crystal	symmetry	system	measured	functional	result
CaRh2	Fd-3m	at 10 GPa	-	DFT-PBEsol	density of states within about 0.2 eV of the Fermi energy 0.986 states/eV per atom
monoclinic PdNi3Si4	Pm	-	-	DFT (LDA)	density of states within about 0.2 eV of the Fermi energy 0.278 states/eV per atom
tetragonal Sr2TiRuO6	P4/mmm	-	-	AM05	density of states within about 0.2 eV of the Fermi energy 0.386 states/eV per atom; near-EF spin polarization 10.34 %; highest spin moment of any atom 0.194 Bohr magnetons
rhombohedral ScTiO3	R-3c	-	-	DFT-r2SCAN	density of states within about 0.2 eV of the Fermi energy 0.250 states/eV per atom; near-EF spin polarization 98.69 %; highest spin moment of any atom 0.779 Bohr magnetons
tetragonal MnFeNi6	P4/mmm	-	-	DFT-PBEsol	density of states within about 0.2 eV of the Fermi energy 0.732 states/eV per atom; near-EF spin polarization -30.08 %; highest spin moment of any atom 3.046 Bohr magnetons
orthorhombic Ni2GeSi	Pmc21	+0.5% biaxial strain in the (010) plane	-	DFT-r2SCAN	density of states within about 0.2 eV of the Fermi energy 0.254 states/eV per atom
hexagonal NbGa2	P6/mmm	-	-	DFT-PBEsol	density of states within about 0.2 eV of the Fermi energy 0.509 states/eV per atom; average electron speed at the Fermi level 4.558 10⁵ m/s
tetragonal mercurous molybdate	I4/mmm	-	-	PW91	density of states within about 0.2 eV of the Fermi energy 0.410 states/eV per atom
cubic triiron silicide	Pm-3m	-	Fe3Si (Fm-3m): ordered moment 2.4 μB (for Fe)	LAK	density of states within about 0.2 eV of the Fermi energy 0.329 states/eV per atom; average electron speed at the Fermi level 6.105 10⁵ m/s; near-EF spin polarization 1.96 %; highest spin moment of any atom 2.818 Bohr magnetons
rhombohedral AgIn	R-3m	-	-	PBEsol+SOC	density of states within about 0.2 eV of the Fermi energy 0.372 states/eV per atom; average electron speed at the Fermi level 11.42 10⁵ m/s
KOsCa2O6	Fm-3m	-	-	rVV10	density of states within about 0.2 eV of the Fermi energy 0.467 states/eV per atom; near-EF spin polarization 25.58 %; highest spin moment of any atom 0.187 Bohr magnetons
rocksalt scandium monosulfide	-	-	-	DFT-r2SCAN	density of states within about 0.2 eV of the Fermi energy 0.517 states/eV per atom; average electron speed at the Fermi level 7.478 10⁵ m/s
orthorhombic TaV2NbSi4	Pmmm	at 12 GPa	-	DFT-PBE	density of states within about 0.2 eV of the Fermi energy 0.613 states/eV per atom
HfSn2Te3S2Se	-	freestanding sheet	-	DFT-r2SCAN	density of states within about 0.2 eV of the Fermi energy 0.204 states/eV per atom
Ti2VCu3	P3m1	on the lattice of Ti2TaCu3	-	DFT (LDA)	density of states within about 0.2 eV of the Fermi energy 1.131 states/eV per atom
monoclinic Si2CGe	Cm	-1.5% biaxial strain in the (001) plane	-	DFT-r2SCAN	density of states within about 0.2 eV of the Fermi energy 0.313 states/eV per atom